DFT results

We ran HSE06+D3(BJ) on Al4TeSeS2 in No. 156 (-0.75% axial strain in the [1-100] direction) and found that its computed energy gap is 0.83 eV.
When Ta5Nb in No. 10 (-1.2% axial strain in the [001] direction) is calculated with revPBE (remark: doubtful: it includes the strain energy of another functional's geometry), the E_strain is 5.827 meV/atom.
We ran SevenNet-l3i5 (machine-learned potential) on SnZn3S4 in Cmmm (remark: without LO-TO splitting) and found that its highest-frequency Γ mode without LO–TO splitting is 257 cm-1.
We ran PBEsol on marcasite FeS2 in No. 58 and found that its compression modulus is 174 GPa. Experiment gives it a bulk modulus of 146.5 GPa (powder, high-pressure X-ray diffraction).
We ran WC on Ag4LiF5 in No. 166 and found that its computed energy gap is 0.00 eV.
When MnCoNi2 in No. 47 (-2.4% axial strain in the [100] direction) is calculated with MEAM (force field), the cell volume per atom is 11.2 Å³/atom.
We ran PET-OMat-S (machine-learned potential) on PdAl4 in No. 68 and found that its E_f is -0.25 eV/atom.
We ran PBEsol on Si2CO6 in C222 (at 7.5 GPa) and found that its length of lattice vector a is 4.788 Å, its unit cell dimension b is 8.034 Å, its lattice parameter c is 5.213 Å, its density is 2.719 g/cc, its average nearest-neighbor distance is 1.468 Å and its minimum distance from Si to its nearest neighbors is 1.598 Å.
We ran AM05 on MgSc2C2 in No. 187 (under biaxial strain of +0.5% in the (0001) plane) and found that its cell volume per atom is 15.5 Å³/atom.
We ran HSEsol on Pb2FeNbO6 in No. 25 (ferromagnetic) and found that its largest on-site spin moment is 4.243 μ_B. Experimentally, PbFe0.5Nb0.5O3 (alloy, rhombohedral perovskite, R3) has an ordered moment of 2.55 μB (polycrystal, for Fe, 4.2 K, neutron diffraction).
We ran GFN1-xTB (tight binding) on AgCu2Cl3 in No. 119 and found that its cell volume per atom is 22.8 Å³/atom.
When Mn2FeNi3 in No. 47 ([010], [100] shear strain component = +2.25%) is calculated with RPBE, the magnetic moment is 1.95 μB/atom.
When WTiSe2Te2 in No. 187 is calculated with LDA, the N(E) within ~0.2 eV of EF is 0.453 states/eV per atom.
We ran r2SCAN+rVV10 on Ag6GeWS8 in Pm (remark: doubtful) and found that its directionally averaged hole effective mass (harmonic mean) is 0.780 m_0.
When hexagonal NbSi2 (uniaxial ε_[1-100] = +3%, ε⊥ = 0) is calculated with revPBE, the N(E) within ~0.2 eV of EF is 0.379 states/eV per atom.
When InAl2As3 in No. 44 is calculated with r2SCAN, the computed Eg (direct) is 1.627 eV.
When rock-salt TiC (pressure: 10 GPa) is calculated with GFN1-xTB (tight binding), the cell volume per atom is 9.5 Å³/atom. Experiment gives TiC (Fm-3m) at ambient pressure a volume of 10.13 Å³/atom (diffraction).
We ran PBEsol on Ga6N5As in P3m1 and found that its cell volume per atom is 12.8 Å³/atom.
When PdAu5Al6 in No. 12 is calculated with vdW-DF, the N(E) within ~0.4 eV of EF is 0.283 states/eV per atom.
We ran SevenNet-l3i5 (machine-learned potential) on TiInO3 in No. 161 and found that its elastic tensor component C44 is 43.02 GPa.
When MgI2O6 in No. 4 ([010], [001] shear strain component = +6.75%) is calculated with LDA (remark: doubtful), the directionally averaged hole effective mass (harmonic mean) is 2.360 m_0.
We ran MACE-MPA-0 (machine-learned potential) on ScNbO4 in No. 4 and found that its E_f is -3.14 eV/atom.
We ran PBEsol on Ba3Si6N2O12 in No. 147 (uniaxial ε_[1-100] = +2%, ε⊥ = 0) and found that its me* is 0.46 m_0.
We ran r2SCAN on GaAl3Sb2As2 in No. 6 and found that its cell volume per atom is 26.0 Å³/atom.
When C15 ZrV2 in Fd-3m is calculated with SCAN, the N(E) within ~0.2 eV of EF is 1.919 states/eV per atom.
We ran PBE on TaO2F in P42/mmc (+3% biaxial strain in the (001) plane, other dimensions held) and found that its average nearest-neighbor distance is 1.995 Å, its minimum distance from O to its nearest neighbors is 1.942 Å and its maximum first-shell bond length around oxygen is 2.048 Å.
When HfTiS4 in P-3m1 (-1% biaxial strain in the (0001) plane) is calculated with GW (G0W0@PBE), the computed energy gap is 1.15 eV.
When Ag6SiMoO8 in No. 146 is calculated with PBE, the me* is 0.59 m_0.
When Pb2P2O7 in No. 14 (under biaxial strain of +4.5% in the (001) plane) is calculated with PBEsol, the length of lattice vector a is 5.349 Å, the unit cell dimension b is 10.62 Å, the lattice parameter c is 7.192 Å, the density is 5.258 g/cc, the average nearest-neighbor distance is 1.669 Å and the minimum distance from P to its nearest neighbors is 1.516 Å. As measured, unstrained Pb2P2O7 (P-1) has a density of 6.52 g/cm³.
We ran PBE on a two-dimensional crystal of ZrSnS4 (uniaxial strain of +2% in the sheet plane, transverse to the shortest primitive vector) (remark: doubtful: the gap is so narrow that the bands may be inverted) and found that its me* is 0.40 m_0.
When GaPO4 in No. 82 (+2.4% axial strain in the [110] direction) is calculated with PBEsol, the me* is 0.56 m_0.
When Sc5AlN6 in No. 12 (+2.25% axial strain in the [100] direction) is calculated with HSE06, the computed Eg (direct) is 1.677 eV.